First-principles data

formula, space group, case, expt., functional, remark, result
ordered Hf0.5Zr0.5C, P4/mmm, uniaxial [100] strain of -1.5%, -, GGA-PBE, -, computed band-gap energy 0.00 eV
LiLa2RuO6, P21/c, "+1.5% biaxial strain in the (100) plane, other dimensions held", -, GGA-PBE, not the ground state, nearest-neighbor distance averaged over all atoms 2.084 Å; shortest Ru–X distance (X in the first shell) 1.976 Å; longest center-to-vertex distance in the Ru coordination polyhedron 1.990 Å
Pt1 Si1 W1, Pnma, at the lattice parameters of TiPtSi, -, GGA-PBE, -, nearest-neighbor distance averaged over all atoms 2.407 Å; average W-site bond length (15 nearest neighbors) 2.964 Å
tetragonal barium titanate, P4mm, pressure: 7.5 GPa, BaTiO3 (P4mm) at ambient pressure: electron mass = 6.5 m_e, GGA-PBEsol, -, electron band mass 0.56 mₑ
Al2 Ga2 P1 Sb3, R3m, -, -, GGA-PBEsol, -, electronic DOS in a window of about ±0.2 eV centered on the Fermi energy 0.044 states/eV per atom
C1 N1 Nb2, R-3m, -, -, GGA-PBEsol, -, electronic DOS in a window of about ±0.4 eV centered on the Fermi energy 0.327 states/eV per atom
Cu2ZnSnS4 (CZTS), I-4, -, "volume = 20.02 Å³/atom (293 K, diffraction)", vdW-DF-cx, -, mean atomic volume 19.9 Å³ per atom
Fe1 Mn1, P4/mmm, uniaxial [001] strain of +1.6%, -, r²SCAN, doubtful, "electronic DOS in a window of about ±0.2 eV centered on the Fermi energy 1.411 states/eV per atom; mean Fermi velocity ⟨v_F⟩ 3.313 10⁵ m/s; E_strain 2.120 meV/atom; σ (uniaxial, tension positive) 4.482 GPa"
Cu1 Zr1, Pm-3m, -1.5% equibiaxial strain in (111), -, GGA-PBE, -, mean atomic volume 17.2 Å³ per atom
N3 V1 Zr2, C2/m, +2% equibiaxial strain in (001), -, GGA-PBEsol, -, longest center-to-vertex distance in the N coordination polyhedron 2.329 Å; out-of-plane strain normal to (001) -0.788 %
AgCuAu2Sn2, Cmcm, -1.2% biaxial strain in the (001) plane, -, GGA-PBEsol, -, electronic DOS in a window of about ±0.4 eV centered on the Fermi energy 0.310 states/eV per atom; avg. in-plane stress (+ = tension) -2.266 GPa
Al3 C4 Ti3, P3m1, -, -, r²SCAN, -, electronic DOS in a window of about ±0.2 eV centered on the Fermi energy 0.468 states/eV per atom
Cu2Te, Fm-3m, -, -, GGA-PBE, doubtful, electronic DOS in a window of about ±0.2 eV centered on the Fermi energy 0.048 states/eV per atom
HfWN2, P3m1, -, -, PW91, doubtful: it includes the strain energy of another functional's geometry, heat of formation -0.62 eV atom⁻¹
ordered Si0.125Ge0.875, Pmm2, -1% equibiaxial strain in (100), -, GFN1-xTB (tight binding), -, mean atomic volume 23.8 Å³ per atom
ZnSiN2, R3m, -, -, PET-OMAD-S (machine-learned potential), -, lowest Γ-point phonon frequency excluding acoustic modes (imaginary reported as negative) 173.4 cm⁻¹